DFT results

BaMg2Sb2 (I4/mmm, #139) by DFT (r2SCAN) -> volume per atom 31.0 Å³/atom [lab value: BaMg2Sb2 (P-3m1): volume = 31.92 Å³/atom (diffraction)]
YScPt4Zn6 (Immm, #71) by hybrid DFT (HSE06) -> volume per atom 16.8 Å³/atom
PdGe2 (Pnnm, #58) by DFT (PBEsol) -> volume per atom 17.3 Å³/atom
Y4Co4InGa (C2/m) by hybrid DFT (HSE06) (remark: doubtful: it relaxed to a cell whose proportions differ from the given one's by over 8%) -> volume per atom 20.9 Å³/atom
Rb2NaCaF6 (Fm-3m), at 3 GPa by DFT (r2SCAN) -> volume per atom 16.2 Å³/atom
TaTi2Mo9 (Immm, #71) by PET-OMat-S (machine-learned potential) -> volume per atom 15.9 Å³/atom
Ta4W4TiRu (P-1) by DFT (r2SCAN) -> volume per atom 16.4 Å³/atom
Na4GaICl4 (C2/m, #12) by DFT (r2SCAN) -> volume per atom 25.5 Å³/atom
NiAgTe (F-43m) by PET-OMat-S (machine-learned potential) -> volume per atom 19.4 Å³/atom
cubic cesium silver bismuth bromide, at 4 gigapascals by MACE-MPA-0 (machine-learned potential) -> volume per atom 33.3 Å³/atom
tellurium dioxide (TeO2) (C2, #5), at 6 gigapascals by DFT (r2SCAN) -> volume per atom 13.6 Å³/atom [lab value: TeO2 (P41212) at ambient pressure: volume = 14.70 Å³/atom (diffraction)]
Rb2AcLaSe4 (P2/m) by DFT (r2SCAN) -> volume per atom 35.5 Å³/atom
Y3CuZn2Al3 (P-62m, #189) by hybrid DFT (HSE06) -> volume per atom 20.0 Å³/atom
CsAg2RhF6 (R-3) by rev-vdW-DF2 -> volume per atom 17.9 Å³/atom
MnGa (Pm-3m, #221) by SevenNet-0 (machine-learned potential) -> volume per atom 14.1 Å³/atom
Cs2NaIrCl6 (Fm-3m), +1.6% uniaxial strain along [110] by rev-vdW-DF2 -> volume per atom 27.6 Å³/atom